Computed values

[DFT-LDA] Pb4C3Ge in P-43m, cubic: atomic volume = 20.8 Å³ per atom
[GGA-PBEsol] Sc2Zn3Sb4 in P-43m, cubic, at 1 GPa: atomic volume = 27.6 Å³ per atom
[CHGNet 0.3.0 (machine-learned potential)] hexagonal close-packed platinum: atomic volume = 15.7 Å³ per atom [experiment: Pt (Fm-3m): volume = 15.08 Å³/atom (diffraction)]
[GGA-PBE] LiIrF6 in R-3, rhombohedral: atomic volume = 13.7 Å³ per atom [experiment: volume = 12.60 Å³/atom (diffraction)]
[GGA-PBE] TaNbP2 in Cm, monoclinic: atomic volume = 15.9 Å³ per atom
[DFT-LDA] Pb3SnSe4 in P4mm, tetragonal: atomic volume = 26.7 Å³ per atom
[TPSS] LiInO2 in I41/amd: atomic volume = 11.0 Å³ per atom
[PET-MAD-S 1.6+D3(BJ) (machine-learned potential)] NaLiTaNbO6 in R3: atomic volume = 11.2 Å³ per atom